First-principles data

Be1 Rb1 Sb1 (#194); LDA (remark: doubtful); mean electron effective mass 0.35 electron masses
N2 O1 S1 Sb2 Th4 (#21); LAK; mean electron effective mass 0.45 electron masses
Ag3 S3 Ta1 Te1 (#160); M08-HX; computed band gap 4.69 eV
hafnium dioxide (#205); M06-SX; computed smallest direct gap 6.726 eV; median energy of the optical transitions 11.43 eV [measured: HfO2 (monoclinic, P21/c): smallest direct gap 5.61 eV (powder, 300 K, diffuse reflectance)]
Al1 Fe1 Pt1 (#194); r²SCAN; net magnetic moment 1.00 μB per atom
Pr1 Rb1 Se2 (#166); PBEsol; mean Fermi velocity 0.406 10⁵ m/s; spin polarisation near the Fermi level 100 %; largest spin moment on one atom 1.933 μB
Fe1 Mo1 V6 (#123); RPA@r2SCAN; formation energy -0.08 eV per atom
In1 O1 Sc2 (#166), under 3 GPa; r²SCAN; density of states within about 0.2 eV of the Fermi level 0.290 states/eV per atom; mean Fermi velocity 5.113 10⁵ m/s